First-principles data

Calculations on B19 TiAu (Pmma) (+1% biaxial strain in the (001) plane) with r²SCAN yield a cell volume per atom of 17.0 A^3/atom. When unstrained TiAu (Pm-3m) is measured, the volume is 17.23 Å³/atom (diffraction).
Calculations on HfAl5 (#65) (uniaxially strained by +1% along [001]) with r2SCAN-L yield a cell volume per atom of 16.5 A^3/atom.
With MS0, we obtain for Cd3Hg2S5 (#160) (uniaxially strained by -1% along [0001]) a cell volume per atom of 25.7 A^3/atom.
Calculations on copper monoxide (#131) with r²SCAN yield a cell volume per atom of 10.7 A^3/atom. Measurements on CuO (C2/c) find a volume of 10.13 Å³/atom (diffraction).
Calculations on TaCo2Ni (#123) with r2SCAN-L yield a cell volume per atom of 12.0 A^3/atom.
With PET-MAD-S 1.6+D3(BJ) (machine-learned potential), we obtain for HfSSe (#156) (biaxially strained by -3% in the (0001) plane) a cell volume per atom of 22.7 A^3/atom.
With GGA-PBEsol, we obtain for CdGa4P4Se (#160) a cell volume per atom of 21.4 A^3/atom.
Calculations on CoPdNi4 (#10) with r²SCAN yield a cell volume per atom of 11.4 A^3/atom.
Calculations on BaSrFe2Rh2P4 (#21) with rev-vdW-DF2 yield a cell volume per atom of 18.1 A^3/atom.
Calculations on PdP2 (C2/c) with r²SCAN yield a cell volume per atom of 16.8 A^3/atom.
Calculations on Mg5ZnO6 (P-6m2) with PET-OMAD-S (machine-learned potential) yield a cell volume per atom of 11.1 A^3/atom.
With TM, we obtain for Sc2GaAl2N5 (#119) a cell volume per atom of 12.2 A^3/atom.
With r²SCAN, we obtain for Sr6Te5Se (#12) a cell volume per atom of 36.5 A^3/atom.
Calculations on silicon(II) sulfide (#36) (biaxially strained by +2% in the (010) plane) with PBEsol+D3(BJ) (remark: doubtful: the cell's symmetry or starting geometry may have kept it from a lower structure) yield a cell volume per atom of 20.9 A^3/atom.
With MACE-MPA-0 (machine-learned potential), we obtain for Hf2N2Se (#71) a cell volume per atom of 17.6 A^3/atom.
Calculations on FrK2F3 (#164) (uniaxially strained by -1.2% along [0001]) with GGA-PBEsol yield a cell volume per atom of 21.6 A^3/atom.
Calculations on La7In (Fm-3m) with r²SCAN yield a cell volume per atom of 34.1 A^3/atom.
Calculations on CuAgIn2S4 (#82) with revPBE0 yield a cell volume per atom of 23.5 A^3/atom.
Calculations on LiMgHgP (#216) with WC yield a cell volume per atom of 17.6 A^3/atom.
Calculations on TaNbCu3Ti3 (#99) with PET-OMAD-S (machine-learned potential) yield a cell volume per atom of 14.9 A^3/atom.
With PET-OMat-S (machine-learned potential), we obtain for diindium trioxide (#12) a cell volume per atom of 12.8 A^3/atom. Experimentally, In2O3 (R-3c) has a volume of 12.61 Å³/atom (diffraction).
Calculations on SrPd2SiSb (#107) with HSE yield a cell volume per atom of 20.9 A^3/atom.
With DFT-LDA, we obtain for B2Al2PAs3 (#8) a cell volume per atom of 17.1 A^3/atom.
With PET-OMat-S (machine-learned potential), we obtain for ScIrSi3 (#107) a cell volume per atom of 16.4 A^3/atom.
Calculations on In4Al3P6Bi (#8) with GGA-PBEsol yield a cell volume per atom of 24.5 A^3/atom.
With r²SCAN, we obtain for La2Rh3Ge (#166) (biaxially strained by -4.5% in the (0001) plane) a cell volume per atom of 18.0 A^3/atom.
With PET-OMAD-S (machine-learned potential), we obtain for Y2AuCuGe2 (#156) a cell volume per atom of 19.3 A^3/atom.
With SevenNet-0 (machine-learned potential), we obtain for SrCaAu2Zn2 (#164) a cell volume per atom of 23.8 A^3/atom.
With GGA-PBEsol, we obtain for Sr6Bi3IBr2 (#12) (biaxially strained by +1.5% in the (001) plane) a cell volume per atom of 37.8 A^3/atom.
With HSE, we obtain for PbGeO4 (#14) a cell volume per atom of 10.4 A^3/atom.
Calculations on La3FeBi (#160) with GGA-PBEsol yield a cell volume per atom of 28.0 A^3/atom.
With DFT-LDA, we obtain for CoPtSi4 (P4/mmm) (at 6 GPa) a cell volume per atom of 13.5 A^3/atom.